{"compound": "orthorhombic RbKNb2O6", "space_group": "Amm2, no. 38", "system": "SL with (m, n) = (1, 1)", "method": "r2SCAN", "computed band-gap energy [eV]": 2.60}
{"compound": "L10 TiIr", "method": "TPSS", "mean atomic volume [A^3/atom]": 14.9, "lab value": "volume = 15.21 Å³/atom (diffraction)"}
{"compound": "cubic aluminum orthoniobate (AlNbO4)", "space_group": "Fd-3m, no. 227", "method": "TASK", "conduction-band effective mass [m_0]": 3.39}
{"compound": "Pd2B", "space_group": "Pnnm", "method": "PBEsol", "bulk elastic modulus [GPa]": 200}
{"compound": "monoclinic La2FeIrPd2Sb4", "space_group": "P2_1/m, no. 11", "system": "SL with (m, n) = (2, 2)", "method": "r2SCAN", "computed band-gap energy [eV]": 0.00}
{"compound": "HfNi4Ag", "space_group": "F-43m", "method": "r2SCAN", "DOS near E_F (about ±0.4 eV) [states/eV per atom]": 0.702}
{"compound": "V2CSn MAX phase", "space_group": "P63/mmc", "method": "PET-MAD-S 1.6 (machine-learned potential)", "E_f [eV per atom]": -0.43}
{"compound": "hexagonal Ru2BC", "space_group": "P-6m2, no. 187", "system": "SL with (m, n) = (1, 1)", "method": "HSE06", "computed band-gap energy [eV]": 0.00}
{"compound": "K2Al2SeS3", "space_group": "Cm", "method": "PET-OMAD-S+D3(BJ) (machine-learned potential)", "bulk elastic modulus [GPa]": 59}
{"compound": "orthorhombic Hf2Ti2PdCu", "space_group": "Cmmm, no. 65", "system": "SL with (m, n) = (1, 1)", "method": "r2SCAN", "mean atomic volume [A^3/atom]": 17.4}
{"compound": "monoclinic MgCdScN", "space_group": "P2/m, no. 10", "system": "SL with (m, n) = (3, 3)", "method": "PBEsol", "computed band-gap energy [eV]": 0.00}
{"compound": "cubic Cr6CuPt", "space_group": "Pm-3, no. 200", "system": "SL with (m, n) = (1, 1)", "method": "r2SCAN", "DOS near E_F (about ±0.4 eV) [states/eV per atom]": 1.155}
{"compound": "BaGaSb", "space_group": "P3m1", "method": "r2SCAN", "remark": "doubtful: the gap is so narrow that the bands may be inverted", "hole eff. mass (directional harmonic avg.) [m_0]": 0.313}
{"compound": "monoclinic Ga2AlInPAs3", "space_group": "Pm, no. 6", "system": "SL with (m, n) = (1, 1)", "method": "HSE06", "remark": "doubtful", "hole eff. mass (directional harmonic avg.) [m_0]": 0.202}
{"compound": "rhombohedral RuPtCoNi2Al3", "space_group": "R3m, no. 160", "system": "SL with (m, n) = (1, 1)", "method": "HISS", "computed band-gap energy [eV]": 0.00}
{"compound": "Cu3Ni3Sn2", "space_group": "P-6m2", "system": "1 + 1 superlattice", "method": "LAK", "spectral reflectance at 589 nm [%]": 52.52, "refractive index n (λ = 589 nm)": 2.389, "extinction coefficient k at 589 nm": 2.940, "refractive index n (λ = 193 nm)": 1.546, "extinction coefficient k at 193 nm": 2.043}
{"compound": "monoclinic Ag2SnAsP", "space_group": "P2/c, no. 13", "system": "SL with (m, n) = (2, 2)", "method": "HSE06", "computed band-gap energy [eV]": 0.00}
{"compound": "cubic CdCoNiIn", "space_group": "F-43m, no. 216", "method": "HSE06", "remark": "not the ground state; doubtful: it includes the strain energy of another functional's geometry", "E_f [eV per atom]": -0.05}
{"compound": "zinc-blende cobalt mononitride", "method": "SevenNet-0 (machine-learned potential)", "E_f [eV per atom]": 0.08}
{"compound": "MgZnSe2", "space_group": "Cmmm", "system": "1 + 1 superlattice", "method": "HSE06", "E_f [eV per atom]": -1.10}
{"compound": "monoclinic Sr2FeCuO4", "space_group": "C2/m, no. 12", "system": "SL with (m, n) = (2, 2)", "method": "HISS", "remark": "not the ground state", "computed band-gap energy [eV]": 2.39}
{"compound": "orthorhombic SrMg2Au", "space_group": "Cmcm, no. 63", "method": "BEEF-vdW", "DOS near E_F (about ±0.4 eV) [states/eV per atom]": 0.541}
{"compound": "rhombohedral ZnCdC2N4", "space_group": "R-3m, no. 166", "system": "SL with (m, n) = (1, 1)", "method": "r²SCAN+D3(BJ)", "photon energy at which the absorption coefficient reaches 10 μm⁻¹ [eV]": 4.441, "spectral reflectance at 589 nm [%]": 14.20, "refractive index n (λ = 589 nm)": 2.209, "extinction coefficient k at 589 nm": 0.000, "refractive index n (λ = 193 nm)": 2.008, "extinction coefficient k at 193 nm": 1.155}
{"compound": "boron monoselenide (BSe)", "system": "two-dimensional crystal, bilayer, 180° twist, Se above a hollow site", "method": "r²SCAN+D3(BJ)", "interlayer binding energy of the bilayer [J/m2]": 0.276}